Compound; Symmetry; Case; Method; Remark; Result; expt.
Au3GaAlSb5; R3m; -; DFT-PBEsol; -; mean atomic volume 28.6 Å³ per atom; -
LaMgPtGe2; I-4m2; -; DFT (LDA); -; near-Fermi-level density of states (DOS, window half-width ≈ 0.2 eV) 0.267 states/eV per atom; -
LiCdSeCl; R3m; -; DD-PBE0; -; calculated E_gap 2.97 eV; -
Ba2Cu3S5; Cmmm; +3% biaxial strain in the (001) plane, other dimensions held; WC; -; "near-Fermi-level density of states (DOS, window half-width ≈ 0.2 eV) 0.462 states/eV per atom; strain energy 23.77 meV per atom; mean biaxial stress (tension positive) 5.003 GPa"; -
Al9Ca2La; R-3m; -; HSE12+SOC; -; calculated E_gap 0.00 eV; -
Cd5MgSe4Te2; P31m; -; optB88-vdW; -; harmonic mean of the directional hole effective masses 0.235 mₑ; -
NaLi2Zr3Rh3Sn3; Imm2; -; DFT-PBEsol; -; "average ε_∞ 18.18; orientationally averaged refractive index in the long-wavelength limit 4.264"; -
AlCu2InS2Se2; C2; -; DFT-HSE06; without LO-TO splitting; highest Γ-point phonon frequency 416 1/cm; -
Cu2GaInS4; I-4; -; DFT-HSE06; -; calculated E_gap 1.71 eV; -
C4Nb2SiTi; P3m1; +1.6% [11-20] uniaxial strain; DFT-r2SCAN; -; mean strain normal to the load axis -0.618 %; -
GeLi2Se4Zn; I-42m; -; PBEsol+U; -; mean atomic volume 22.7 Å³ per atom; GeLi2Se4Zn (Pc): volume = 23.15 Å³/atom (296 K, diffraction)
Pt4Ag3; I4/mmm; -; r2SCAN+SOC; doubtful: it includes the strain energy of another functional's geometry; formation energy 0.00 eV/atom; -
Zr3NbSi4; Pm; -; DFT-HSE06; -; near-Fermi-level density of states (DOS, window half-width ≈ 0.2 eV) 0.351 states/eV per atom; -
Cl4LiY; C2/m; +2% [010] uniaxial strain; HSE06+D3; without LO-TO splitting; highest Γ-point phonon frequency 307 1/cm; -
ZrSn3SSe7; P3m1; -; SCAN; -; m_e* 0.51 mₑ; -
Al4P3As; P-4m2; -1.6% uniaxial strain along [100]; DFT-HSE06; -; calculated minimum direct energy gap 2.119 eV; -